First-principles data

When Ca3AsSb (Pmm2) (-1% biaxial strain in the (001) plane) is calculated with GGA-PBE (remark: without LO-TO splitting), the top zone-centre optical mode is 235 cm^-1.
When tetragonal ScBiO₂Se (I4mm, tetragonal) is calculated with GGA-PBEsol (remark: without LO-TO splitting), the top zone-centre optical mode is 512 cm^-1.
We ran spline MEAM (force field) on open-framework Si (Si24) (-1.5% isotropic strain within the (001) plane) (remark: without LO-TO splitting) and found that its top zone-centre optical mode is 614 cm^-1. Experiment gives unstrained Si (Fd-3m) a highest zone-centre phonon of 520 cm⁻¹ (Raman scattering).
When rock salt TiN (+5.4% shear deformation between [110] and [001]) is calculated with MEAM (force field) (remark: without LO-TO splitting), the top zone-centre optical mode is 481 cm^-1.
We ran GGA-PBEsol on monoclinic Sc₂Ti₂O₇ (C2/m, monoclinic) (-0.75% [100] uniaxial strain) (remark: without LO-TO splitting) and found that its top zone-centre optical mode is 877 cm^-1.
We ran MACE-MPA-0 (machine-learned potential) on cubic SnHfO₃ (remark: without LO-TO splitting) and found that its top zone-centre optical mode is 552 cm^-1.
When GeS (R3m) is calculated with GGA-PBEsol (remark: doubtful; without LO-TO splitting), the top zone-centre optical mode is 149 cm^-1.
We ran revPBE on orthorhombic TaWO₄ (Cmmm, orthorhombic) (remark: without LO-TO splitting) and found that its top zone-centre optical mode is 669 cm^-1.
When rhombohedral Ga₂PSb (R3m, rhombohedral) (P = 8 GPa) is calculated with DFT-LDA (remark: without LO-TO splitting), the top zone-centre optical mode is 396 cm^-1.
We ran PET-MAD-S 1.6 (machine-learned potential) on cubic Li₂O (Fm-3m, cubic) (+3.6% equibiaxial strain in (110), other strain components zero) (remark: without LO-TO splitting) and found that its top zone-centre optical mode is 536 cm^-1. Experimentally, unstrained Li2O (antifluorite, Fm-3m) has a highest zone-centre phonon of 520 cm⁻¹ (powder, Raman spectroscopy).
When tetragonal Sc₂PBr (P4/mmm, tetragonal) (P = 12 GPa) is calculated with GGA-PBE (remark: without LO-TO splitting), the top zone-centre optical mode is 265 cm^-1.
We ran MACE-MPA-0 (machine-learned potential) on tetragonal GeSb₂S₄ (I-4m2, tetragonal) (remark: without LO-TO splitting) and found that its top zone-centre optical mode is 225 cm^-1.
We ran PET-MAD-S 1.6 (machine-learned potential) on orthorhombic TaWSi₄ (Cmmm, orthorhombic) (-0.75% [001] uniaxial strain) (remark: without LO-TO splitting) and found that its top zone-centre optical mode is 388 cm^-1.
When zinc blende SiGe is calculated with PET-MAD-S 1.6 (machine-learned potential) (remark: without LO-TO splitting), the top zone-centre optical mode is 411 cm^-1. As measured, Si0.5Ge0.5 (diamond-type random alloy, Fd-3m) has a highest zone-centre phonon of 490 cm⁻¹ (film, 300 K, Raman scattering).
When In6N5P (Cm) is calculated with PET-MAD-S 1.6 (machine-learned potential) (remark: without LO-TO splitting), the top zone-centre optical mode is 579 cm^-1.
When hexagonal ScB₂N₃ (P6₃/mcm, hexagonal) is calculated with DFT-LDA (remark: without LO-TO splitting), the top zone-centre optical mode is 1252 cm^-1.
We ran GGA-PBEsol on orthorhombic TaNb₃N₄ (Pmm2, orthorhombic) (+1.5% isotropic strain within the (001) plane) (remark: without LO-TO splitting) and found that its top zone-centre optical mode is 584 cm^-1.
When a freestanding sheet of CuAlI₄ is calculated with PBE+D3(BJ) (remark: without LO-TO splitting), the top zone-centre optical mode is 302 cm^-1.
We ran GGA-PBEsol on B2 MgSc (Pm-3m, cubic) (uniaxial [110] strain of +2%, laterally clamped) (remark: without LO-TO splitting) and found that its top zone-centre optical mode is 267 cm^-1.
We ran PET-OMat-S (machine-learned potential) on tetragonal Sc₂GaN₃ (I4/mmm, tetragonal) (uniaxial [001] strain of -3.6%, laterally clamped) (remark: without LO-TO splitting) and found that its top zone-centre optical mode is 733 cm^-1.
We ran SevenNet-l3i5 (machine-learned potential) on rhombohedral ScGaAl₂O₆ (R3, rhombohedral) (remark: without LO-TO splitting) and found that its top zone-centre optical mode is 685 cm^-1.
When orthorhombic Co₄NiSi₁₀ (Immm, orthorhombic) is calculated with MACE-MPA-0 (machine-learned potential) (remark: without LO-TO splitting), the top zone-centre optical mode is 368 cm^-1.
When tetragonal CoAgAl₂ (P4/mmm, tetragonal) is calculated with GGA-PBE (remark: without LO-TO splitting), the top zone-centre optical mode is 341 cm^-1.
When rhombohedral Hg₂SeTe (R3m, rhombohedral) is calculated with GGA-PBE (remark: without LO-TO splitting), the top zone-centre optical mode is 150 cm^-1.